First-principles data

When ZnCdSi₂As₄ in I-4, no. 82 is calculated with HSE06 (remark: without LO-TO splitting), the ω_max(Γ) is 401 cm-1.
We ran SevenNet-0 (machine-learned potential) on sphalerite-type CdSe (uniaxial strain ∥ [111]: +1.5%) and found that its energy relative to the unstrained structure is 0.998 meV/atom and its uniaxial stress (tension positive) is 0.719 GPa.
We ran PET-OMat-S (machine-learned potential) on Co₃PdGeSi₃ in R3, no. 146 and found that its lowest zone-centre optic mode frequency (negative when imaginary) is 117.4 cm-1.
When unstrained SnZnAs2 (I-42d) is measured, the band gap is 0.7 eV. We ran HSE12s on chalcopyrite SnZnAs₂ in I-42d, no. 122 ((001) in-plane biaxial strain of -1%) and found that its computed E_gap is 0.9 eV.
We ran LDA on BaSr5Ga6 in Cm (remark: doubtful: it includes the strain energy of another functional's geometry) and found that its E_form is -0.4 eV/atom.
When 4Hb-TaS₂ in P6₃/mmc, no. 194 is calculated with HSEsol, the N(E) within ~0.4 eV of EF is 0.432 states/eV per atom.
We ran PET-OMAD-S (machine-learned potential) on Al₂Ga₃N₃As₂ in R3m, no. 160 and found that its V/N is 15 Å3/atom.
We ran rigid-ion Morse (force field) on TiZrZn₂O₆ in R3, no. 146 and found that its V/N is 11 Å3/atom.
We ran vdW-DF3-opt1 on Tl2ZrCl4IBr in Cm and found that its computed E_gap is 2.4 eV.
We ran AM05 on Nb₂HfN in P4/nmm, no. 129 (remark: doubtful: it includes the strain energy of another functional's geometry) and found that its E_form is -0.8 eV/atom.
When Sr2Au3Ge in R-3m (+1.5% biaxial strain in the (0001) plane) is calculated with r²SCAN, the N(E) within ~0.2 eV of EF is 0.381 states/eV per atom and the mean in-plane stress (negative in compression) is 1.663 GPa.
We ran PBEsol on Ta₂V in P-3m1, no. 164 (keeping the VMo₂ lattice) and found that its electron-phonon resistivity at 300 K is 17 uOhm cm.
Experiment gives ZnTe (F-43m) at ambient pressure a volume of 28.22 Å³/atom (diffraction). When ZnTe in P6₃mc, no. 186 (pressurized to 2 GPa) is calculated with Stillinger-Weber (force field), the V/N is 27 Å3/atom.
When BiTlAlAsTe₄ in P2/m, no. 10 is calculated with HISS (remark: doubtful), the computed E_gap is 0.3 eV.
When In3Ga2N4As in R3m (+1.5% uniaxial strain along [0001]) is calculated with r²SCAN, the lowest zone-centre optic mode frequency (negative when imaginary) is 45.59 cm-1.
When AuAg₃TeSe in R3, no. 146 is calculated with PBEsol, the lowest zone-centre optic mode frequency (negative when imaginary) is 49.55 cm-1.
When GaIn₄AsSb₄ in R3m, no. 160 (pressurized to 1.5 GPa) is calculated with LDA, the N(E) within ~0.2 eV of EF is 0.050 states/eV per atom.
When MnNb₂Ti in Immm, no. 71 is calculated with PBEsol, the bulk elastic modulus is 184 GPa.
We ran r²SCAN on Rb₂AsOF₅ in I4mm, no. 107 ((110) in-plane biaxial strain of +1%) and found that its ε(0) is 5.
When Al₇P₃As₂Sb₂ in R3m, no. 160 is calculated with r²SCAN, the mass density is 3.396 g/cc, the mean nearest-neighbour (NN) spacing is 2.445 Å, the lattice parameter along the a axis is 4.050 Å, the unit cell dimension c is 69.71 Å and the average Al-site bond length (4 nearest neighbors) is 2.486 Å.
When MgZnGeS4 in I-4 (+2.4% uniaxial strain along [110], other dimensions held) is calculated with DD-r2SCANH, the computed E_gap is 4.0 eV.
We ran PBEsol on ZrCuSe₂ in P-3m1, no. 164 and found that its basal-plane resistivity scaling figure of merit (ρ0λ) is 11.01 10⁻¹⁶ Ω m² and its ρλ along the c-axis is 66.18 10⁻¹⁶ Ω m².
We ran r²SCAN on SnHfS₃Te in P3m1, no. 156 and found that its N(E) within ~0.2 eV of EF is 0.228 states/eV per atom.
We ran HSE06 on TiHfN₂O in I4mm, no. 107 and found that its lattice parameter along the a axis is 3.872 Å, its unit cell dimension c is 10.41 Å, its mass density is 5.753 g/cc, its mean nearest-neighbour (NN) spacing is 1.920 Å and its mean bond length at the O site for 2-fold coordination is 1.871 Å.
When Mg₂SrSb₂O₈ in R-3, no. 148 is calculated with r2SCAN+D3(BJ), the lowest zone-centre optic mode frequency (negative when imaginary) is -66.27 cm-1, the relative permittivity εr (electronic contribution, averaged over directions) is 3.455, the direction-averaged n(0) is 1.859 and the double refraction (ne − no) is -0.018.
We ran LDA on BiLiOSe in P4/nmm, no. 129 and found that its lowest zone-centre optic mode frequency (negative when imaginary) is 58.64 cm-1.
We ran PET-MAD-S 1.6 (machine-learned potential) on Sr2AuP in R3m and found that its bulk elastic modulus is 40 GPa.
We ran r²SCAN on trigonal Mg₃Sb₂ (uniaxial strain ∥ [0001]: +1.5%) and found that its energy relative to the unstrained structure is 1.430 meV/atom and its uniaxial stress (tension positive) is 1.170 GPa.
When CsAuZnTe2 in Cmme is calculated with SevenNet-0 (machine-learned potential), the bulk elastic modulus is 15 GPa.
We ran PBEsol on GaTaAs in P4/nmm, no. 129 and found that its N(E) within ~0.2 eV of EF is 0.373 states/eV per atom, its intraband plasma frequency ωp (isotropic average) is 4.560 eV, its intraband plasma energy for polarisation parallel to the basal plane is 5.077 eV, its intraband plasma energy for polarisation parallel to the c axis is 3.288 eV, its directionally averaged resistivity–mean free path product is 14.85 10⁻¹⁶ Ω m² and its basal-plane resistivity scaling figure of merit (ρ0λ) is 12.53 10⁻¹⁶ Ω m².
We ran LAK on Sc₄PS₃ in Pm-3m, no. 221 and found that its N(E) within ~0.4 eV of EF is 0.434 states/eV per atom.
When AlZr₂Ti in I4/mmm, no. 139 (keeping the ScZr₂Al lattice) is calculated with r²SCAN, the electron-phonon resistivity at 300 K is 53 uOhm cm.